DFT results

## B20 CoSi (space group P213), +2.4% biaxial strain in the (111) plane, other dimensions held
PBEsol results
remark: without LO-TO splitting
highest Γ-point phonon frequency: 416 cm-1
measured: unstrained CoSi (P213): highest zone-centre phonon 420 cm⁻¹ (single crystal, infrared reflectivity)

## ordered CdS0.5Se0.5 (space group P3m1), +2.25% (0001) biaxial strain, out-of-plane dimension fixed
PBE+D4 results
remark: without LO-TO splitting
highest Γ-point phonon frequency: 246 cm-1

## ordered Si0.5Ge0.5O2 (space group Cmmm)
PBEsol results
remark: without LO-TO splitting
highest Γ-point phonon frequency: 870 cm-1

## InBAsSb (space group R3m)
PBE+D3(BJ) results
remark: without LO-TO splitting
highest Γ-point phonon frequency: 599 cm-1

## Cd2Hg5S7 (space group R3m)
PET-MAD-S 1.6 (machine-learned potential) results
remark: without LO-TO splitting
highest Γ-point phonon frequency: 285 cm-1

## cadmoselite (CdSe), (0001) biaxial strain, ε = +1.2%
r2SCAN results
remark: without LO-TO splitting
highest Γ-point phonon frequency: 183 cm-1

## CuAu-ordered In0.5Ga0.5Sb, (001) biaxial strain, ε = +1%
PET-OMAD-S+D3(BJ) (machine-learned potential) results
remark: without LO-TO splitting
highest Γ-point phonon frequency: 208 cm-1

## C (space group Fd-3m), +2% biaxial strain in the (110) plane
AIREBO (force field) results
remark: without LO-TO splitting
highest Γ-point phonon frequency: 1582 cm-1
measured: unstrained C (diamond, Fd-3m): highest zone-centre phonon 1332 cm⁻¹ (single crystal, T2g, Raman)

## CdZnSeTe (space group P3m1)
LDA results
remark: without LO-TO splitting
highest Γ-point phonon frequency: 193 cm-1

## WPt3 (space group I4/mmm), -2.25% biaxial strain in the (001) plane
r2SCAN results
remark: without LO-TO splitting
highest Γ-point phonon frequency: 207 cm-1

## Cd5Hg5S2Se8 (space group Cm)
Stillinger-Weber (force field) results
remark: without LO-TO splitting
highest Γ-point phonon frequency: 348 cm-1

## Cs3BrI2 (space group C2/m)
PBEsol results
remark: without LO-TO splitting
highest Γ-point phonon frequency: 74 cm-1

## ordered W0.4Mo0.6 (space group Fmmm)
PET-OMAD-S (machine-learned potential) results
remark: without LO-TO splitting
highest Γ-point phonon frequency: 247 cm-1

## Mg4GeSiO8 (space group P3m1)
SevenNet-0 (machine-learned potential) results
remark: without LO-TO splitting
highest Γ-point phonon frequency: 922 cm-1

## Pt4SiPb3 (space group Pm)
PET-MAD-S 1.6 (machine-learned potential) results
remark: doubtful: it relaxed to a cell whose proportions differ from the given one's by over 8%; without LO-TO splitting
highest Γ-point phonon frequency: 354 cm-1

## AgO4I (space group I-42m), (001) biaxial strain, ε = +0.5%
PBE+D3(BJ) results
remark: without LO-TO splitting
highest Γ-point phonon frequency: 764 cm-1

## WMoS4, sheet, +0.75% biaxial strain in its plane
PET-OMAD-S (machine-learned potential) results
remark: without LO-TO splitting
highest Γ-point phonon frequency: 447 cm-1

## PtSn2 (space group Fm-3m), in the unit cell of PtAl2
PET-MAD-S 1.6 (machine-learned potential) results
remark: without LO-TO splitting
highest Γ-point phonon frequency: 239 cm-1

## Ba2ZrTiSe6 (space group Pmm2)
SevenNet-l3i5 (machine-learned potential) results
remark: without LO-TO splitting
highest Γ-point phonon frequency: 251 cm-1

## zinc-blende BeO
RPBE results
remark: without LO-TO splitting
highest Γ-point phonon frequency: 679 cm-1
measured: BeO (bromellite, P63mc): highest zone-centre phonon 1097 cm⁻¹ (Raman)

## SnSiS4 (space group P-4m2)
SevenNet-l3i5+D3(BJ) (machine-learned potential) results
remark: without LO-TO splitting
highest Γ-point phonon frequency: 538 cm-1

## TaW2Ti (space group Pmmm)
EAM (force field) results
remark: without LO-TO splitting
highest Γ-point phonon frequency: 282 cm-1

## Cs2PtC2 (space group P-3m1)
PBE results
remark: without LO-TO splitting
highest Γ-point phonon frequency: 1777 cm-1
measured: highest zone-centre phonon 1835 cm⁻¹ (powder, Raman)

## quartz (SiO2) (space group P3_221), +3% [1-100] uniaxial strain
PBE results
remark: without LO-TO splitting
highest Γ-point phonon frequency: 1132 cm-1
measured: unstrained SiO2 (P3221): highest zone-centre phonon 1157 cm⁻¹ (1.5 K, infrared reflectivity fit)